DFT results

crystal, symmetry, system, theory, remark, result, lab value
orthorhombic Ni3Rh2, "Immm, No. 71", -, PBEsol, -, longitudinal wave velocity of the polycrystalline aggregate 5.730 km/s; transverse sound velocity v_t of the polycrystalline aggregate 3.063 km/s; elastic-constant Debye temperature T_D 448.4 K, -
orthorhombic CoFe2(001) slab, "Fmmm, No. 69", d_slab = 11.9 Å, PBEsol, -, average nearest-neighbor distance ⟨d_NN⟩ 2.395 Å; extent of the slab's atomic coordinates along the surface normal 9.816 Å; smallest interatomic separation 2.382 Å, -
rhombohedral CoLa2Si, "R3m, No. 160", -, r2SCAN, -, DOS near E_F (about ±0.2 eV) 0.950 states/eV per atom; average v_F 2.363 10⁵ m/s, -
YZrAs, I4/mmm, -, PBEsol, -, E_form -1.09 eV/atom, -
monoclinic BaBiGePt2(100) slab, "P21/m, No. 11", d_slab = 19.1 Å, MS-PBEl, -, computed VBM–CBM gap 0.00 eV, -
hexagonal AuGa3Mg3Pd2, "P-62m, No. 189", "In dopant on a Mg site, on 1 of 9 sublattice sites", PBEsol, -, ΔE_sub 0.50 eV, -
Hf3Mn2Pd, P4/mmm, -, PBEsol, -, wavenumber of the lowest-lying optical phonon at the Brillouin zone centre (negative if imaginary) 56.86 cm^-1, -
L12 InPt3, "Pm-3m, No. 221", -, PBEsol+SOC, doubtful: it includes the strain energy of another functional's geometry, E_form -0.33 eV/atom, -
Nb4Au, C2/m, "(001) surface, 5.4 Å film", LDA, -, computed VBM–CBM gap 0.00 eV, -
Mg3ZrPt2, Pmc21, "neutral Mg vacancy (next to 6 Mg, 4 Pt and 2 Zr), 24-atom cell, from the pure elements", PBEsol, -, ΔE_f 1.46 eV, -
HoAu2Si2, I4/mmm, -, HSE06, -, computed VBM–CBM gap 0.00 eV, -
orthorhombic Au5InPd6(001) slab, "Immm, No. 71", d_slab = 6.2 Å, PBEsol, "doubtful: the k-mesh, or the interpolation on it, may be too coarse", E_vac − E_F 5.27 eV, -
orthorhombic FeO4S, "Pnma, No. 62", -, PBEsol0, -, computed width of the largest electronic gap close to E_F 4.632 eV; computed energy gap between occupied and unoccupied states 4.632 eV; maximum spin magnetic moment on a single atom 3.565 Bohr magnetons, "FeO4S (orthorhombic, Cmcm): ordered moment 4.1 μB (for Fe, 4.2 K)"
rock-salt PbTe, Fm-3m, "Ti substituting for Pb, 1 in 16", DD-RSH-CAM, -, total spin moment m_s of the cell 2 Bohr magnetons; maximum spin magnetic moment on a single atom 1.632 Bohr magnetons, -
GaAl5N3As3, P1, -, HSE06, -, DOS near E_F (about ±0.4 eV) 0.116 states/eV per atom, -
trigonal GaGeY(11-20) slab, "P3m1, No. 156", d_slab = 4.1 Å, HSE06, -, DOS near E_F (about ±0.2 eV) 0.414 states/eV per atom, -
BaPdO3, P63mc, "(10-10) surface, 9.8 Å film", HSE06, -, electron affinity (EA) 1.62 eV, -
cubic CaO6Ra2Se, "Fm-3m, No. 225", "neutral O monovacancy, 40 atoms per supercell, pure elements as reference", LAK, doubtful: it includes the strain energy of another functional's geometry, ΔE_f 3.34 eV, -
orthorhombic Cd5S2Te3(100) slab, "Imm2, No. 44", d_slab = 6.6 Å, PET-OMat-S+D3(BJ) (machine-learned potential), -, surface energy 0.42 J m⁻², -
LuH2Br, R-3m, "sheet, 2 layers", r2SCAN+D3(BJ), -, cleavage energy E_cl 0.28 J m⁻², -
Pd5NiGeSi2, Amm2, "(010) surface, 22.5 Å film", PBEsol, -, DOS near E_F (about ±0.2 eV) 0.229 states/eV per atom, -
Ca4Al6O13, I-43m, "Pb substituting for Al, 1 in 12", PBEsol, doubtful, computed width of the largest electronic gap close to E_F 1.958 eV, -
orthorhombic RbTe, "Pbam, No. 55", "Sr dopant on a Rb site, on 1 of 16 sublattice sites", r2SCAN, -, cell parameter a 5.913 Å; b-axis lattice constant 11.19 Å; c lattice constant 4.815 Å; mean distance between the dopant and its 11 nearest neighbours 3.697 Å; ΔV/V (per-atom volumes) -1.168 %, -
UPb2TeO8, P21/c, -, DSH, -, computed width of the largest electronic gap close to E_F 4.936 eV; computed energy gap between occupied and unoccupied states 4.936 eV, -
W2RuIr, C2/m, -, PBEsol, -, E_form -0.13 eV/atom, -
Zr2TiS6, P-3m1, "neutral Zr vacancy, 36-atom cell", B3PW91, doubtful, total spin moment m_s of the cell 0.500 Bohr magnetons; maximum spin magnetic moment on a single atom 0.077 Bohr magnetons, -
Y2Pt6Si, R-3m, "(0001) surface, 17.3 Å film", mBEEF, doubtful: it includes the strain energy of another functional's geometry, surface energy 0.88 J m⁻², -
Rh21NiPt2, Immm, -, PET-OMat-S (machine-learned potential), -, arithmetic mean of the Voigt and Reuss shear moduli 134.3 GPa; isotropic Young's modulus in the Voigt–Reuss–Hill (VRH) scheme 340.1 GPa; highest Γ-point phonon frequency of the simulation cell 238.7 cm^-1; Rh7Pt–Rh7Ni mixing energy (Fm-3m endmembers as reference) -1.209 meV atom⁻¹; isotropic Poisson ratio (VRH) 0.266; longitudinal wave velocity of the polycrystalline aggregate 5.727 km/s, -
orthorhombic Al2Ti, "Pmmn, No. 59", -, PET-MAD-S 1.6 (machine-learned potential), -, mean atomic volume 16.3 Å³ per atom, Al2Ti (Cmmm): volume 16.09 Å³/atom (diffraction)
VW2B2, P4/mbm, "Sn substituting for V, 1 in 6", HSE06, -, DOS near E_F (about ±0.4 eV) 0.315 states/eV per atom, -
monoclinic N6NbTi4Zr, "P2/m, No. 10", -, LAK, -, DOS near E_F (about ±0.4 eV) 0.446 states/eV per atom, -
trigonal N3TaW2, "P3m1, No. 156", "O dopant on a N site (site 3 of 6), on 1 of 24 sublattice sites", LDA, doubtful: it includes the strain energy of another functional's geometry, ΔE_sub -1.17 eV, -